optPBE-vdW gives TiNbCo2Cu (Pmc2_1) an electronic density of states near the Fermi level (within about 0.4 eV) of 0.863 states/eV per atom.
optPBE-vdW predicts that Au5Zn3 (P4/mmm) (pressure: 5 GPa) has an atomic volume of 16.3 Å³ per atom.
PET-MAD-S 1.6 (machine-learned potential) gives CsRbBr2Cl4 (R-3m) an arithmetic mean of the Voigt and Reuss shear moduli of 6.35 GPa, a polycrystalline Young's modulus (Hill) of 16.27 GPa, a C11 of 22.70 GPa, a C12 of 9.58 GPa, a C13 of 3.24 GPa and a C33 of 33.81 GPa.
PBEsol predicts that Ag2Te3 (Fdd2) has a density ρ of 6.906 g/cm³, a ⟨dNN⟩ of 2.770 Å, an a of 13.76 Å and a first-shell ⟨d⟩ at the Te site of 2.809 Å.
MVS gives Cr5Ge3C (P63/mcm) a net spin moment of 0.89 μB per atom.
WC predicts that TiPd (P4/nmm) (lattice parameters set to TiAu values) has an electronic density of states near the Fermi level (within about 0.2 eV) of 1.171 states/eV per atom and a mean carrier speed at the Fermi energy of 2.506 10⁵ m/s.
MACE-MPA-0 (machine-learned potential) gives K2RuI6 (Fm-3m) an arithmetic mean of the Voigt and Reuss shear moduli of 2.21 GPa, a polycrystalline Young's modulus (Hill) of 6.14 GPa, a C11 of 11.12 GPa, a C12 of 8.58 GPa, a C44 of 3.20 GPa and a Voigt-Reuss-Hill Poisson ratio ν_VRH of 0.391.
LDA predicts that L12 AgCu3 (Pm-3m) (remark: without LO-TO splitting) has a highest-frequency Γ mode without LO–TO splitting of 261 1/cm.
r2SCAN+D3(BJ) predicts that tetragonal CHN (pressure: 2 GPa) has an electron band mass of 1.36 m_e.
PBEsol gives RbZnCrF6 (P312) (remark: doubtful) an electron band mass of 8.26 m_e.
HSE06 gives Zn2TaN3 (C2/m) a calculated electronic band gap of 2.08 eV. Experiment gives Zn2TaN3 (alloy, P63mc) a band gap of 2.4 eV (film, UV-Vis absorption).
r2SCAN gives AlB4N3As2 (R3m) a density ρ of 4.336 g/cm³, a ⟨dNN⟩ of 1.688 Å, an a of 3.043 Å, a lattice parameter c of 37.54 Å and a first-shell ⟨d⟩ at the N site of 1.736 Å.